Simulation summary

## Ga₃NPSb in P1
DFT (r2SCAN) results
cell volume per atom: 19.1 Å^3/atom

## AuPdCuLa in Pmmm
DFT (r2SCAN) results
cell volume per atom: 19.9 Å^3/atom

## AlIn₃Sb₂Bi₂ in Fmm2
DFT (r2SCAN) results
cell volume per atom: 35.2 Å^3/atom

## Mg5ZnS2Se2Te2 in P1
r2SCAN+D4+SOC results
cell volume per atom: 26.3 Å^3/atom

## CuTl2PSe2 in I-4m2
r2SCAN+D3(BJ)-ATM results
cell volume per atom: 26.1 Å^3/atom

## wurtzite cadmium sulphide in P6₃mc, [11̄00] axis strained uniaxially by +1.5%
DFT (r2SCAN) results
cell volume per atom: 25.6 Å^3/atom
expt.: unstrained CdS (P63mc): volume 25.12 Å³/atom (diffraction)

## Be₄Cd₃S₆Se in R3m
DFT-PBEsol results
cell volume per atom: 18.7 Å^3/atom

## Mg2CdZn3S6 in P3m1
DFT (r2SCAN) results
cell volume per atom: 21.5 Å^3/atom

## strontium hexafluorotitanate in R3̄m
MACE-MPA-0 (machine-learned potential) results
cell volume per atom: 13.8 Å^3/atom

## Ti₂ZrO in Cmmm
hybrid DFT (HSE06) results
cell volume per atom: 14.6 Å^3/atom

## CoFe₃S₄ in I4̄2m
rVV10 results
cell volume per atom: 16.3 Å^3/atom

## Mg3BN3 in P4/mmm
hybrid DFT (HSE06) results
cell volume per atom: 10.6 Å^3/atom
expt.: Mg3BN3 (P63/mmc): volume 12.46 Å³/atom (diffraction)

## AgNa₂RbS₂ in Pnnm
SevenNet-l3i5 (machine-learned potential) results
remark: doubtful: it relaxed to a cell whose proportions differ from the given one's by over 8%
cell volume per atom: 29.0 Å^3/atom

## ThSe₂Cl₂ in C2/m, ε_biax = +1.5% in the (001) plane
r2SCAN+D3(BJ) results
cell volume per atom: 30.2 Å^3/atom

## MoW₂Nb in F4̄3m
HISS results
cell volume per atom: 16.0 Å^3/atom

## aluminum arsenide, ε_biax = +1% in the (111) plane
GFN1-xTB (tight binding) results
cell volume per atom: 22.0 Å^3/atom
expt.: unstrained AlAs (F-43m): volume 22.67 Å³/atom (diffraction)